{"formula": "W2KrTe4", "sg": "P-3m1", "xc": "r²SCAN", "calculated direct band gap [eV]": 1.03}
{"formula": "SnCl2", "sg": "Pmc21", "xc": "r2SCAN+rVV10", "volume [Å3/atom]": 28.3, "observed": "SnCl2 (Pnma): volume 26.49 Å³/atom (diffraction)"}
{"formula": "ordered Rb0.5K0.5BiO2", "sg": "C2", "xc": "HSE06", "calculated direct band gap [eV]": 2.91}
{"formula": "K2CoVF6", "sg": "I4/mmm", "xc": "r2SCAN+rVV10", "volume [Å3/atom]": 13.4}
{"formula": "KHP2O6", "sg": "P1", "xc": "r²SCAN", "formation energy from the elements [eV atom⁻¹]": -2.14}
{"formula": "CoMnF6", "sg": "R-3", "xc": "r2SCAN+U fit to orders, mean field", "mean-field estimate of the Curie point from Jij fitted to spin-configuration energies [K]": 31}
{"formula": "ThSnF6", "sg": "P3", "xc": "r²SCAN", "electronic dielectric permittivity εel (r2SCAN meta-GGA)": 2.65}
{"formula": "CuAlGeSe4", "sg": "I-4", "xc": "HSE06", "formation energy from the elements [eV atom⁻¹]": -0.60}
{"formula": "KCoI4", "sg": "P4/nbm", "xc": "r2SCAN+rVV10", "formation energy from the elements [eV atom⁻¹]": -0.63}
{"formula": "delafossite copper tantalum nitride", "xc": "r²SCAN", "elastic shear modulus [GPa]": 67, "elastic modulus (E) [GPa]": 183}
{"formula": "BaS3", "sg": "P-421m", "xc": "r2SCAN+rVV10", "volume [Å3/atom]": 24.6, "observed": "BaS3 (P21212): volume 24.16 Å³/atom (diffraction)"}
{"formula": "Cu3CdTi4O12", "sg": "Im-3", "xc": "r²SCAN", "maximum atomic magnetic moment μ_max [Bohr magnetons]": 0.64, "magnetisation μ0M [T]": 0.00, "energy of the lowest non-ferromagnetic order relative to the ferromagnetic state [meV per magnetic atom]": -7}
{"formula": "lithium aluminum disulfide", "sg": "P41212", "xc": "HSE06", "calculated direct band gap [eV]": 5.01}
{"formula": "PaRu2Al", "sg": "Fm-3m", "xc": "r²SCAN", "formation energy from the elements [eV atom⁻¹]": -0.59}
{"formula": "SrEu2Cl6", "sg": "P-3m1", "case": "gap: HSE06, wavelength: 589, thickness: 500", "xc": "r²SCAN", "calculated Kane energy at the minimum direct band gap [eV]": 0.00}
{"formula": "CaPt", "sg": "P63/mmc", "xc": "r²SCAN", "formation energy from the elements [eV atom⁻¹]": -0.65}